Calculated properties

CrF2 [P21/c] ((100) plane strained biaxially by -1.2%) was studied in r2SCAN0, where its maximum site-projected spin moment equals 3.788 μ_B. Measurements on unstrained CrF2 (monoclinic distorted rutile, P21/c) find an ordered moment of 3.6 μB (for Cr, neutron powder diffraction).
MgPbO2 [Amm2] was studied in r2SCAN meta-GGA, where its electron band mass equals 0.41 m0.